Simulation summary

formula, symmetry, case, observed, functional, remark, result
AgV3Co2O8, P-1, -, -, PBE+U, -, largest spin moment on one atom 2.690 μB
M'-YTaO4, P2/c, -, "optical gap = 5.1 eV (at an unstated temperature, from absorption and luminescence, on a powder)", HSE06, -, calculated band gap 5.60 eV
SnGe, F-43m, -, -, r²SCAN, -, bulk modulus 55 GPa
GeSi2N4, Pm, +0.5% biaxial strain parallel to (100), -, PBEsol, -, volume 11.3 Å³ per atom
Pt3PdGeSi3, Pm, +1% uniaxial strain along [100], -, LDA, -, volume 14.9 Å³ per atom
PdAuSn8, C222, "+1.5% equibiaxial strain in (001), other strain components zero", -, PBEsol, -, "mean in-plane stress, positive in tension 1.953 GPa"
HfZrNi6, P-6m2, -, -, PBEsol, doubtful: it includes the strain energy of another functional's geometry, energy of formation -0.51 eV per atom
Pd2RuIrGe2, P-6m2, -, -, LDA, -, density of states within about 0.2 eV of the Fermi level 0.725 states/eV per atom
TaNbO5, P2_1/m, +0.8% biaxial strain parallel to (001), -, HSE06@PBE, -, calculated smallest direct gap 4.856 eV
RuCoTiSi6, Imm2, -, -, SevenNet-l3i5 (machine-learned potential), -, energy of formation -0.43 eV per atom
Pb6S3Se2Te, P2/m, -, -, PET-OMat-S (machine-learned potential), -, volume 29.5 Å³ per atom
InHF2, P4/mmm, +1.5% biaxial strain parallel to (001), -, PBE, -, "energy relative to the unstrained cell 4.874 meV/atom; mean in-plane stress, positive in tension 3.096 GPa"
LiAlHf2O6, Pmm2, -, -, PW91, -, energy of formation -2.95 eV per atom
Th3Au4, R-3, -, -, SevenNet-0 (machine-learned potential), -, energy of formation -0.70 eV per atom
face-centered cubic W, -, -, -, GFN1-xTB (tight binding), doubtful: the cell is unstable against strain in DFT, elastic constant C11 282.9 GPa; elastic constant C12 286.1 GPa; elastic constant C44 75.37 GPa
K2PdCl4, P4/mmm, -0.75% biaxial strain parallel to (001), unstrained K2PdCl4 (P4/mmm): volume = 28.77 Å³/atom (diffraction), rev-vdW-DF2, -, volume 28.4 Å³ per atom